Relaxed structures from a DFT study of interstitial N in HfSiO4 (I41/amd)

They can include metastable forms and reference structures, such as a clean host or a free molecule. Learned potentials proposed many of the starting structures, and made any amorphous part.

A periodic cell (Hf42NO168Si42, charge -2, atomic moments summing to 0.7 μB), relaxed in r2SCAN:
253
Lattice="-13.1625 0 5.9708 -6.5812 -13.1625 0 3.2906 3.2906 14.927" pbc="T T T"
O -4.508 -8.23 0.337
Si -3.303 -4.944 0.734
O -6.93 -12.751 0.928
O -6.466 -10.453 1.192
O -9.863 -12.742 1.795
O -3.292 -6.154 1.821
O -3.302 -3.728 1.815
Si -6.587 -4.976 2.231
Hf -3.248 -1.647 2.237
Si -6.428 -11.844 2.264
O -7.79 -8.273 2.649
O -5.362 -1.656 2.648
O -1.215 -1.626 2.648
O -5.358 -8.243 2.673
O -7.726 -11.645 3.326
O -11.921 -11.53 3.306
O -7.805 -4.95 3.313
O -5.372 -4.947 3.316
O -5.332 -11.213 3.426
Hf -9.796 -11.537 3.713
Si -6.583 -8.243 3.742
Hf -9.878 -4.935 3.736
Hf -3.295 -4.924 3.726
Si -6.579 -1.653 3.729
O -9.857 -9.45 4.142
O -9.873 -7.018 4.139
O -9.897 -2.858 4.15
O -3.311 -2.862 4.143
O -3.308 -0.432 4.143
O -3.29 -6.993 4.151
O -13.158 -9.457 4.799
O -13.165 -7.028 4.797
O -6.587 -7.001 4.799
O -6.601 -2.868 4.808
O -6.593 -0.433 4.804
O -6.635 -9.412 4.864
O -0.054 -0.44 4.929
Hf -13.141 -11.528 5.209
Hf -6.567 -11.513 5.229
Si -9.872 -8.232 5.222
Hf -13.189 -4.959 5.212
Hf -6.588 -4.933 5.22
Si -9.889 -1.628 5.221
Si -3.319 -1.646 5.227
O -17.64 -11.572 5.644
O -15.213 -11.481 5.605
O -11.079 -11.516 5.633
O -8.651 -11.499 5.638
O -11.097 -4.929 5.639
O -8.665 -4.936 5.625
O -4.513 -4.934 5.637
O -2.079 -4.915 5.634
O -15.236 -8.217 6.29
O -11.092 -8.234 6.296
O -8.667 -8.21 6.313
O -4.507 -8.221 6.303
O -2.12 -1.658 6.322
O -11.129 -1.571 6.276
O -8.688 -1.623 6.297
O -4.544 -1.643 6.303
Si -16.408 -11.492 6.71
Si -9.868 -11.508 6.714
Hf -13.165 -8.235 6.71
Hf -6.589 -8.224 6.717
Si -9.874 -4.911 6.719
Si -3.294 -4.929 6.714
Hf -13.196 -1.694 6.711
Hf -6.649 -1.641 6.742
O -13.342 -3.822 7.01
O -13.154 -10.298 7.128
O -13.165 -6.193 7.133
O -6.585 -6.149 7.129
O -6.59 -3.721 7.128
O -6.581 0.439 7.129
O -6.585 -10.283 7.154
O -0.007 0.437 7.166
O -16.424 -10.261 7.774
O -9.868 -10.293 7.798
O -9.872 -6.143 7.786
O -3.292 -6.148 7.792
O -9.836 -3.705 7.798
O -3.308 -3.721 7.802
O -3.293 0.439 7.799
O -9.707 0.495 7.813
Si -13.16 -11.509 8.212
Si -6.582 -11.506 8.22
Hf -16.449 -8.224 8.215
Hf -9.875 -8.211 8.21
Hf -3.289 -8.224 8.216
Si -13.184 -4.939 8.182
Si -6.589 -4.932 8.209
Hf -3.317 -1.642 8.203
Hf -10.118 -1.545 8.249
O -12.03 -2.414 8.496
O -14.375 -8.22 8.62
O -11.944 -8.228 8.625
O -7.8 -8.219 8.625
O -5.363 -8.219 8.626
O -7.853 -1.638 8.62
O -5.4 -1.642 8.628
O -1.244 -1.649 8.626
N -12.096 -0.225 8.687
O -14.355 -11.473 9.313
O -11.936 -11.512 9.286
O -11.961 -4.987 9.262
O -14.385 -4.917 9.285
O -7.8 -4.939 9.293
O -5.37 -4.935 9.289
O -1.217 1.659 9.303
O 1.218 1.657 9.295
Si -13.009 -1.515 9.593
Hf -16.46 -11.491 9.717
Hf -9.87 -11.513 9.705
Si -13.161 -8.205 9.704
Si -6.582 -8.223 9.702
Hf -9.888 -4.898 9.676
Hf -3.297 -4.938 9.703
Si -6.639 -1.637 9.692
Si -0.018 -1.648 9.688
O -16.41 -9.421 10.124
O -9.873 -9.435 10.116
O -9.871 -6.995 10.109
O -3.287 -7.013 10.108
O -3.31 -2.866 10.116
O -9.906 -2.84 10.137
O -3.307 -0.428 10.117
O -9.833 -0.399 10.171
O -13.155 -9.422 10.787
O -6.585 -9.442 10.779
O -13.173 -6.987 10.78
O -6.588 -7.005 10.777
O -6.601 -2.854 10.784
O -13.118 -2.781 10.774
O -6.598 -0.423 10.784
O -0.015 -0.433 10.772
Hf -13.163 -11.507 11.19
Si -16.448 -8.209 11.2
Si -9.873 -8.212 11.188
Si -3.281 -8.227 11.197
Hf -13.163 -4.853 11.164
Hf -6.592 -4.926 11.193
Si -9.859 -1.635 11.22
Si -3.305 -1.648 11.191
Hf 0.001 1.641 11.19
O -15.224 -11.493 11.625
O -4.512 -4.951 11.613
O -2.084 -4.952 11.609
O -11.097 -4.925 11.596
O -8.664 -4.919 11.602
O -4.508 1.643 11.606
O -2.078 1.641 11.61
O 2.073 1.611 11.586
O -17.662 -11.518 11.653
O -15.238 -8.209 12.286
O -11.088 -8.217 12.269
O -8.659 -8.222 12.27
O -4.514 -8.218 12.251
O -8.644 -1.657 12.296
O -4.516 -1.653 12.275
O -2.086 -1.657 12.268
O -11.068 -1.624 12.308
Hf -13.182 -1.628 12.645
Hf -13.161 -8.201 12.678
Hf -6.581 -8.216 12.681
Si -3.297 -4.953 12.699
Si -9.882 -4.933 12.676
Hf -0.016 -1.655 12.671
Hf -6.583 -1.64 12.689
Si -9.856 1.649 12.705
Si -3.295 1.632 12.69
O -13.152 -10.288 13.101
O -6.582 -10.305 13.097
O -13.166 -6.144 13.097
O -6.61 -6.136 13.079
O -13.173 -3.711 13.09
O -6.571 -3.713 13.109
O -6.575 0.434 13.101
O -0.023 0.42 13.082
O -16.442 -10.294 13.78
O -9.879 -10.309 13.763
O -9.88 -6.152 13.756
O -3.292 -6.168 13.786
O -9.876 -3.726 13.767
O -3.293 -3.736 13.769
O -9.845 0.434 13.785
O -3.298 0.412 13.765
Hf -3.314 -8.264 14.198
Hf -9.874 -8.235 14.173
Si -13.17 -4.926 14.168
Si -6.576 -4.939 14.178
Hf -3.3 -1.682 14.187
Hf -9.887 -1.647 14.185
Si -0.019 1.632 14.168
Si -6.573 1.654 14.174
O -5.42 -8.137 14.523
O -14.378 -8.219 14.593
O -11.945 -8.219 14.588
O -7.82 -8.229 14.599
O -11.95 -1.651 14.604
O -1.236 -1.653 14.59
O -7.802 -1.647 14.602
O -5.369 -1.65 14.597
O -1.232 1.639 15.246
O 1.193 1.583 15.239
O -5.361 -4.969 15.262
O -14.385 -4.931 15.255
O -11.953 -4.931 15.252
O -7.795 -4.942 15.257
O -7.79 1.65 15.252
O -5.359 1.641 15.257
Si -13.16 -8.224 15.668
Si -6.58 -8.223 15.656
Hf -3.277 -5.067 15.706
Hf -9.877 -4.946 15.661
Si -6.585 -1.653 15.676
Hf -9.868 1.641 15.671
Hf -3.285 1.626 15.676
O -9.872 -9.454 16.078
O -16.445 -9.446 16.089
O -9.867 -7.018 16.078
O -9.872 -2.878 16.082
O -3.294 -2.911 16.091
O -3.297 -0.461 16.083
O -9.875 -0.442 16.082
O -13.156 -9.446 16.738
O -13.157 -7.007 16.746
O -13.179 -2.865 16.745
O -6.579 -2.874 16.75
O -6.564 -7.022 16.757
O -6.579 -0.436 16.756
Si -9.851 -8.238 17.159
Hf -13.173 -4.938 17.159
Hf -6.577 -4.948 17.163
Si -9.875 -1.659 17.158
Hf -6.579 1.643 17.156
O -8.654 1.609 17.545
O -8.655 -4.951 17.57
O -11.092 -4.948 17.57
O -4.505 1.629 17.572
O -15.219 -8.218 18.23
O -11.076 -8.233 18.228
O -11.099 -1.662 18.228
O -8.658 -1.664 18.234
Si -9.873 -4.953 18.647
Si -9.867 1.619 18.63
Hf -13.16 -8.234 18.657
O -6.575 2.856 19.04
O -13.171 -6.156 19.069
O -13.182 -3.731 19.058
O -9.87 0.405 19.707
O -9.86 2.853 19.652
Si -13.17 -4.939 20.149
O -11.988 -1.692 20.519

A periodic cell (Hf42NO168Si42, atomic moments summing to 0.8 μB), relaxed in r2SCAN with forces of up to 0.11 eV/Å left:
253
Lattice="-13.1625 0 5.9708 -6.5812 -13.1625 0 3.2906 3.2906 14.927" pbc="T T T"
O -4.518 -8.23 0.333
Si -3.295 -4.942 0.743
O -7.38 -12.814 0.896
O -6.581 -10.318 1.131
O -9.884 -12.729 1.79
O -3.295 -6.161 1.821
O -3.309 -3.735 1.835
Si -6.583 -4.931 2.237
Hf -3.281 -1.654 2.22
Si -6.482 -11.363 2.354
O -7.797 -8.233 2.648
O -1.198 -1.662 2.649
O -5.356 -1.642 2.648
O -5.373 -8.24 2.659
O -11.947 -11.514 3.316
O -7.757 -11.472 3.34
O -7.8 -4.932 3.315
O -5.368 -4.934 3.317
O -5.31 -11.282 3.448
Hf -9.865 -11.515 3.719
Si -6.59 -8.215 3.741
Hf -9.872 -4.937 3.73
Hf -3.294 -4.931 3.728
Si -6.573 -1.641 3.727
O -9.871 -9.445 4.143
O -9.872 -7.013 4.141
O -3.298 -7.004 4.143
O -9.859 -2.867 4.137
O -3.285 -2.855 4.138
O -3.273 -0.422 4.125
O -13.171 -9.447 4.809
O -6.613 -9.412 4.847
O -13.166 -7.015 4.81
O -6.585 -6.991 4.808
O -6.576 -2.857 4.807
O -6.577 -0.425 4.807
O 0.041 -0.416 4.784
Hf -13.17 -11.518 5.225
Si -9.876 -8.228 5.223
Hf -13.165 -4.943 5.221
Hf -6.583 -4.926 5.222
Si -9.868 -1.657 5.226
Si -3.283 -1.634 5.213
Hf -6.566 -11.5 5.269
O -17.71 -11.523 5.638
O -15.262 -11.531 5.64
O -11.088 -11.517 5.628
O -8.653 -11.518 5.635
O -11.088 -4.94 5.636
O -8.656 -4.938 5.633
O -4.51 -4.927 5.633
O -2.077 -4.934 5.634
O -15.245 -8.23 6.303
O -11.095 -8.232 6.299
O -8.664 -8.218 6.307
O -4.51 -8.226 6.302
O -11.072 -1.699 6.313
O -8.646 -1.638 6.3
O -4.502 -1.634 6.292
O -2.07 -1.626 6.298
Si -16.484 -11.523 6.718
Si -9.873 -11.515 6.71
Hf -13.168 -8.23 6.714
Hf -6.589 -8.216 6.72
Si -9.871 -4.942 6.715
Si -3.294 -4.93 6.711
Hf -13.162 -1.687 6.711
Hf -6.578 -1.642 6.713
O -13.166 -10.301 7.126
O -6.579 -10.301 7.143
O -13.165 -6.165 7.131
O -6.583 -6.148 7.128
O -13.174 -3.747 7.112
O -6.583 -3.715 7.128
O -6.58 0.431 7.126
O 0.003 0.428 7.135
N -12.731 0.306 7.486
O -16.459 -10.3 7.793
O -9.87 -10.299 7.791
O -9.877 -6.159 7.793
O -3.296 -6.146 7.789
O -9.851 -3.732 7.801
O -3.29 -3.712 7.79
O -9.909 0.432 7.814
O -3.29 0.434 7.793
Si -13.155 -11.516 8.206
Hf -16.453 -8.23 8.212
Hf -9.879 -8.226 8.207
Hf -3.294 -8.223 8.202
Si -13.165 -4.947 8.209
Si -6.584 -4.931 8.207
Hf -9.873 -1.661 8.212
Hf -3.288 -1.638 8.201
Si 0.006 1.642 8.22
O -14.382 -8.228 8.619
O -11.951 -8.23 8.621
O -7.802 -8.228 8.62
O -5.368 -8.228 8.62
O -7.795 -1.638 8.619
O -5.362 -1.641 8.617
O -1.215 -1.647 8.617
O -11.905 -1.818 8.679
O -14.368 -11.515 9.289
O -11.939 -11.514 9.284
O -14.382 -4.938 9.287
O -11.95 -4.938 9.289
O -7.798 -4.938 9.288
O -5.366 -4.93 9.283
O -1.213 1.643 9.292
O 1.225 1.643 9.293
Hf -16.419 -11.508 9.732
Hf -9.867 -11.513 9.697
Si -13.167 -8.228 9.701
Si -6.585 -8.229 9.698
Hf -9.874 -4.933 9.7
Hf -3.295 -4.926 9.691
Si -13.147 -1.668 9.709
Si -6.579 -1.641 9.698
Si 0.001 -1.649 9.698
O -16.42 -9.434 10.122
O -9.88 -9.441 10.111
O -9.882 -7.008 10.112
O -3.298 -7.001 10.098
O -9.835 -2.868 10.127
O -3.292 -2.855 10.108
O -9.88 -0.426 10.121
O -3.287 -0.423 10.111
O -13.167 -9.444 10.781
O -6.586 -9.444 10.781
O -13.171 -7.011 10.78
O -6.588 -7.01 10.774
O -13.195 -2.861 10.814
O -6.581 -2.857 10.778
O -6.576 -0.424 10.777
O 0.004 -0.432 10.773
Si -16.452 -8.217 11.196
Si -9.888 -8.225 11.189
Si -3.292 -8.219 11.169
Hf -13.168 -4.937 11.197
Hf -6.592 -4.929 11.188
Si -9.865 -1.646 11.198
Si -3.291 -1.641 11.189
Hf -6.566 1.647 11.194
Hf 0.007 1.642 11.196
O -15.22 -11.519 11.617
O -11.095 -4.933 11.607
O -8.663 -4.937 11.603
O -4.514 -4.923 11.6
O -2.079 -4.927 11.601
O -4.501 1.647 11.603
O 2.084 1.649 11.611
O -2.071 1.658 11.605
O -17.652 -11.53 11.651
O -4.513 -8.216 12.248
O -15.24 -8.215 12.28
O -11.102 -8.225 12.27
O -8.674 -8.226 12.269
O -11.084 -1.653 12.277
O -8.651 -1.634 12.279
O -4.506 -1.641 12.27
O -2.075 -1.646 12.269
Hf -13.169 -8.226 12.688
Hf -6.616 -8.212 12.673
Si -9.878 -4.936 12.685
Si -3.297 -4.915 12.675
Hf -0.003 -1.651 12.681
Hf -13.158 -1.65 12.687
Hf -6.58 -1.641 12.684
Si -9.848 1.641 12.708
Si -3.287 1.651 12.685
O -13.155 -10.299 13.1
O -6.563 -10.301 13.115
O -13.167 -6.153 13.099
O -6.614 -6.128 13.071
O -13.164 -3.721 13.109
O -6.582 -3.708 13.1
O -6.57 0.431 13.098
O -0.03 0.424 13.072
O -16.434 -10.3 13.776
O -9.88 -10.297 13.765
O -9.883 -6.153 13.765
O -3.302 -6.136 13.751
O -9.87 -3.722 13.767
O -3.293 -3.711 13.767
O -9.847 0.424 13.784
O -3.29 0.432 13.761
Hf -3.351 -8.191 14.098
Hf -9.89 -8.225 14.179
Si -13.165 -4.939 14.182
Si -6.589 -4.931 14.172
Hf -9.868 -1.651 14.182
Hf -3.291 -1.635 14.175
Si -6.574 1.647 14.178
Si -0.013 1.621 14.172
O -5.445 -8.087 14.497
O -14.386 -8.225 14.595
O -11.957 -8.227 14.595
O -7.837 -8.222 14.592
O -11.944 -1.65 14.591
O -7.795 -1.647 14.594
O -5.361 -1.644 14.591
O -1.22 -1.646 14.59
O -5.368 -4.938 15.25
O -1.232 1.646 15.249
O -14.383 -4.94 15.26
O -11.95 -4.942 15.263
O -7.8 -4.94 15.259
O 1.186 1.505 15.251
O -7.789 1.645 15.256
O -5.361 1.646 15.261
Si -6.6 -8.205 15.648
Si -13.171 -8.228 15.676
Hf -9.877 -4.94 15.67
Hf -3.297 -4.919 15.667
Si -6.578 -1.647 15.671
Hf -9.861 1.639 15.676
Hf -3.29 1.65 15.673
O -16.451 -9.443 16.079
O -9.886 -9.442 16.089
O -9.885 -7.009 16.089
O -9.872 -2.868 16.085
O -3.292 -2.861 16.088
O -9.874 -0.436 16.088
O -3.291 -0.427 16.082
O -13.165 -2.865 16.75
O -6.577 -2.865 16.749
O -13.17 -9.444 16.757
O -13.168 -7.012 16.756
O -6.578 -7.01 16.753
O -6.578 -0.432 16.75
Si -9.878 -8.226 17.168
Hf -13.166 -4.94 17.166
Hf -6.587 -4.935 17.164
Si -9.872 -1.652 17.166
Hf -6.573 1.64 17.163
O -11.093 -4.937 17.579
O -8.658 -4.941 17.578
O -8.644 1.624 17.556
O -4.501 1.647 17.578
O -15.249 -8.2 18.23
O -11.09 -1.652 18.245
O -8.655 -1.655 18.244
O -11.093 -8.228 18.252
Si -9.849 1.643 18.648
Hf -13.171 -8.234 18.663
Si -9.876 -4.94 18.657
O -13.173 -6.159 19.075
O -13.172 -3.726 19.069
O -6.593 2.854 19.074
O -9.856 0.423 19.723
O -9.798 2.874 19.701
Si -13.171 -4.941 20.151
O -11.952 -1.652 20.558

A periodic cell (Hf42NO168Si42, charge +2, atomic moments summing to 0.8 μB), relaxed in r2SCAN with forces of up to 0.21 eV/Å left:
253
Lattice="-13.1625 0 5.9708 -6.5812 -13.1625 0 3.2906 3.2906 14.927" pbc="T T T"
O -4.464 -8.236 0.299
Si -3.284 -4.954 0.74
O -6.785 -10.219 1.092
O -3.281 -6.174 1.818
O -3.278 -3.737 1.821
O -9.899 -12.706 1.909
Si -7.874 -10.223 2.249
Si -6.576 -4.921 2.24
Hf -3.267 -1.687 2.244
O -5.385 -8.2 2.583
O -1.196 -1.651 2.63
N 0.464 0.388 2.643
O -5.346 -1.642 2.663
O -7.805 -8.611 2.76
O -11.94 -11.476 3.315
O -7.797 -4.925 3.31
O -5.358 -4.945 3.312
O -7.936 -11.276 3.433
Hf -3.276 -4.964 3.73
Si -6.568 -1.64 3.737
Si -6.462 -8.264 3.774
Hf -9.863 -4.89 3.754
Hf -9.977 -11.621 3.904
O -9.97 -9.462 4.096
O -9.843 -7.029 4.12
O -3.294 -7.041 4.13
O -3.278 -2.893 4.141
O -9.847 -2.847 4.14
O -3.269 -0.476 4.188
O -13.166 -9.459 4.81
O -6.42 -9.483 4.82
O -13.159 -7.024 4.806
O -6.62 -7.02 4.762
O -6.573 -2.863 4.81
O -6.564 -0.421 4.815
O -0.02 -0.436 4.902
Si -9.87 -8.263 5.207
Hf -13.159 -4.955 5.216
Hf -6.571 -4.925 5.22
Si -9.848 -1.639 5.229
Hf -13.213 -11.527 5.257
Hf -6.589 -11.544 5.272
Si -3.28 -1.71 5.254
O -17.676 -11.466 5.635
O -4.501 -4.959 5.628
O -11.073 -4.946 5.633
O -8.647 -4.949 5.623
O -2.069 -4.948 5.625
O -11.114 -11.559 5.696
O -8.684 -11.554 5.701
O -15.255 -11.519 5.65
O -8.631 -8.297 6.259
O -15.208 -8.247 6.306
O -11.072 -8.239 6.297
O -4.507 -8.213 6.304
O -11.061 -1.691 6.303
O -8.631 -1.652 6.303
O -4.508 -1.677 6.312
O -2.077 -1.681 6.337
Si -16.476 -11.528 6.729
Hf -13.134 -8.241 6.724
Hf -6.569 -8.236 6.743
Si -9.855 -4.964 6.715
Si -3.283 -4.952 6.708
Hf -13.128 -1.737 6.722
Hf -6.569 -1.655 6.736
Si -9.891 -11.541 6.787
O -13.169 -10.315 7.14
O -6.584 -10.31 7.141
O -13.149 -6.185 7.129
O -6.581 -6.164 7.112
O -13.171 -3.776 7.097
O -6.578 -3.735 7.123
O -6.596 0.42 7.143
O 0.01 0.432 7.157
O -19.402 -12.797 7.262
O -16.47 -10.315 7.812
O -9.889 -10.309 7.83
O -9.854 -6.187 7.782
O -3.281 -6.166 7.789
O -9.828 -3.756 7.798
O -3.291 -3.738 7.793
O -9.873 0.405 7.792
O -3.308 0.407 7.845
Si -13.163 -11.529 8.226
Hf -16.412 -8.24 8.211
Hf -9.864 -8.239 8.224
Hf -3.282 -8.231 8.207
Si -13.149 -4.967 8.207
Si -6.577 -4.951 8.204
Hf -9.854 -1.695 8.207
Hf -3.28 -1.665 8.23
Si 0.001 1.644 8.238
O -14.366 -8.243 8.628
O -11.934 -8.239 8.623
O -7.787 -8.229 8.621
O -5.363 -8.225 8.626
O -11.896 -1.901 8.619
O -7.784 -1.659 8.631
O -5.356 -1.654 8.633
O -1.21 -1.648 8.636
O -18.614 -11.72 9.177
O -14.387 -11.531 9.298
O -11.952 -11.521 9.309
O -11.93 -4.952 9.279
O -7.784 -4.958 9.293
O -14.369 -4.949 9.279
O -5.361 -4.95 9.282
O -1.218 1.649 9.31
O 1.218 1.656 9.314
Hf -16.434 -11.554 9.687
Si -13.146 -8.227 9.709
Si -6.576 -8.224 9.71
Hf -9.856 -4.95 9.703
Hf -3.289 -4.941 9.676
Si -6.57 -1.651 9.713
Si -13.114 -1.556 9.666
Si 0.011 -1.641 9.704
Hf -3.291 1.638 9.74
O -16.49 -9.465 10.105
O -9.854 -9.444 10.136
O -9.854 -7.019 10.12
O -3.284 -7.007 10.117
O -9.815 -2.892 10.131
O -3.284 -2.868 10.121
O -9.897 -0.458 10.105
O -3.286 -0.431 10.137
O -13.154 -9.445 10.785
O -6.575 -9.436 10.796
O -13.15 -7.005 10.777
O -6.571 -7.014 10.801
O -6.569 -2.867 10.793
O -13.166 -2.816 10.767
O -6.575 -0.433 10.793
O 0.016 -0.426 10.79
Si -16.454 -8.249 11.194
Si -9.855 -8.225 11.21
Si -3.284 -8.222 11.192
Hf -13.149 -4.898 11.175
Hf -6.573 -4.933 11.195
Si -9.861 -1.668 11.197
Si -3.282 -1.651 11.202
Hf -6.578 1.646 11.211
Hf 0.006 1.644 11.209
O -17.678 -11.527 11.57
O -15.248 -11.53 11.599
O -8.632 -4.961 11.624
O -11.072 -4.931 11.603
O -4.501 -4.925 11.594
O -2.058 -4.929 11.58
O -2.067 1.65 11.625
O -4.502 1.654 11.627
O 2.083 1.679 11.637
O -15.235 -8.248 12.264
O -11.073 -8.223 12.288
O -8.641 -8.217 12.301
O -4.487 -8.221 12.292
O -11.075 -1.664 12.279
O -8.646 -1.637 12.278
O -4.495 -1.645 12.288
O -2.066 -1.636 12.282
Si -3.274 -4.925 12.64
Hf -13.158 -8.218 12.675
Hf -6.567 -8.233 12.675
Si -9.861 -4.936 12.685
Hf -13.159 -1.66 12.686
Hf -6.579 -1.642 12.688
Hf 0.011 -1.646 12.683
Si -9.887 1.643 12.676
Si -3.282 1.666 12.701
O -13.162 -10.297 13.102
O -6.597 -10.299 13.111
O -13.156 -6.156 13.089
O -13.157 -3.726 13.083
O -6.574 -3.723 13.114
O -6.578 0.432 13.11
O 0.011 0.426 13.114
O -6.506 -6.17 13.159
O -3.258 -6.132 13.733
O -3.249 -3.704 13.731
O -16.473 -10.301 13.755
O -9.854 -10.286 13.786
O -9.87 -6.145 13.777
O -9.857 -3.721 13.771
O -9.889 0.433 13.764
O -3.28 0.448 13.779
Hf -9.879 -8.217 14.189
Hf -3.252 -8.219 14.181
Si -13.167 -4.94 14.16
Si -6.539 -4.925 14.203
Hf -9.872 -1.636 14.173
Hf -3.283 -1.597 14.164
Si 0.01 1.644 14.189
Si -6.578 1.655 14.186
O -5.307 -8.399 14.613
O -14.374 -8.226 14.584
O -11.937 -8.221 14.596
O -7.775 -8.18 14.645
O -11.932 -1.65 14.601
O -1.22 -1.662 14.6
O -7.791 -1.634 14.599
O -5.351 -1.63 14.601
O -14.377 -4.934 15.243
O -11.951 -4.93 15.247
O -7.771 -4.952 15.291
O -5.336 -4.835 15.312
O -7.796 1.655 15.266
O -5.358 1.658 15.265
O -1.198 1.655 15.28
O 1.23 1.658 15.27
Hf -3.189 -4.841 15.527
Si -6.538 -8.339 15.645
Hf -9.906 -4.925 15.644
Si -13.162 -8.22 15.665
Si -6.573 -1.597 15.665
Hf -9.87 1.653 15.679
Hf -3.281 1.662 15.686
O -16.446 -9.438 16.085
O -9.861 -9.429 16.098
O -9.872 -6.993 16.098
O -9.854 -2.862 16.088
O -3.321 -2.869 16.102
O -9.861 -0.419 16.093
O -3.273 -0.424 16.081
O -6.188 -6.984 16.635
O -13.162 -7.005 16.745
O -13.159 -9.43 16.755
O -13.153 -2.857 16.756
O -6.581 -2.818 16.762
O -6.576 -0.402 16.76
Hf -13.166 -4.929 17.144
Si -9.881 -8.213 17.172
Hf -6.718 -4.788 17.168
Si -9.86 -1.64 17.165
Hf -6.575 1.67 17.167
O -11.095 -4.941 17.565
O -8.685 -4.932 17.571
O -8.645 1.674 17.598
O -4.492 1.657 17.581
O -8.64 -1.651 18.245
O -11.073 -1.648 18.247
O -15.235 -8.227 18.253
O -11.086 -8.228 18.259
Hf -13.161 -8.218 18.649
Si -9.904 -4.95 18.665
Si -9.859 1.671 18.682
O -13.133 -6.154 19.054
O -13.135 -3.72 19.063
O -6.572 2.877 19.085
O -9.861 0.43 19.739
O -9.841 2.872 19.801
Si -13.107 -4.941 20.127
O -11.943 -1.662 20.557
